Calculated properties

r²SCAN run on B1 Re2 Rh1 in No. 63 finished: volume = 12.2 Å³/atom
r²SCAN run on Co2 Cs1 P2 in No. 139 finished: volume = 19.8 Å³/atom
r²SCAN run on Cu1 Mo1 O6 Ti1 in No. 5 finished: volume = 11.2 Å³/atom
r²SCAN run on Ba4Al6O13 in I-43m finished: volume = 17.6 Å³/atom
r²SCAN run on O8 Si1 Zr3 in No. 121 finished: volume = 10.7 Å³/atom
HSE06 run on H1 In1 O5 P1 Tl1 in No. 33 finished: volume = 14.4 Å³/atom
HSE06 run on Ga4 Ge1 Ru2 Zn1 in No. 84 finished: volume = 17.4 Å³/atom
r²SCAN run on In1 N4 Y3 in No. 139 finished: volume = 14.2 Å³/atom
r²SCAN run on H2 Mo1 in No. 225 finished: volume = 7.1 Å³/atom
r²SCAN run on Na2 Pb5 Pt3 in No. 36 finished: volume = 24.0 Å³/atom
r2SCAN+U run on Cu3 Mg1 O4 in No. 84 finished: volume = 10.1 Å³/atom
r²SCAN run on Ba2 Bi1 Cd1 O6 in No. 87 finished: volume = 15.4 Å³/atom
r²SCAN run on Al4 B2 Mo2 Ru1 in No. 47 finished: volume = 12.3 Å³/atom
r2SCANh run on Al3 Mg1 Sb3 Te3 Zn2 in No. 4 finished: volume = 29.7 Å³/atom
r²SCAN run on Ni1 Os3 Sc2 in No. 166 finished: volume = 15.8 Å³/atom
r²SCAN run on V2Mo3H in I-4m2 finished: volume = 12.7 Å³/atom
GGA-PBEsol run on SrCuZn2 in R-3m finished: volume = 21.1 Å³/atom
r2SCAN+rVV10 run on TlIn2Pb in P4/mmm finished: volume = 27.9 Å³/atom
r²SCAN run on H2 S1 Th1 in No. 59 finished: volume = 14.3 Å³/atom
r²SCAN run on B1 Hf3 N2 in No. 71 finished: volume = 12.3 Å³/atom
r2SCAN+rVV10 run on Ge1 Pt1 Te1 in No. 198 finished: volume = 20.6 Å³/atom
r²SCAN run on Ge1 N2 Zn1 in No. 29 finished: volume = 11.4 Å³/atom; vs experiment: Ge1 N2 Zn1 (Pna21): volume 11.40 Å³/atom (diffraction)
r2SCAN+U run on K5Ni2O4F in P4/nmm finished: volume = 19.5 Å³/atom
r²SCAN run on YAg3S3 in R-3 finished: volume = 21.5 Å³/atom
HSE06+D3 run on F3 N1 in No. 160 finished: volume = 17.7 Å³/atom
HSE06 run on Cd2 Pt1 Zr1 in No. 225 finished: volume = 18.6 Å³/atom
r²SCAN run on As1 Ni2 Sb1 in No. 59 finished: volume = 15.6 Å³/atom
r²SCAN run on N1 O1 V3 in No. 148 finished: volume = 9.9 Å³/atom
r²SCAN run on Ba7 Cd2 Hf4 O21 Zn4 in No. 8 finished: volume = 15.5 Å³/atom
r2SCAN+rVV10 run on beta-KBiS₂ finished: volume = 26.8 Å³/atom; vs experiment: volume 27.18 Å³/atom (293 K, diffraction)
r2SCAN+rVV10 run on As7 In4 Rb9 in No. 2 finished: volume = 34.5 Å³/atom
r²SCAN run on Ba9 O25 Pb16 S14 Se2 Zr8 in No. 139 finished: volume = 20.3 Å³/atom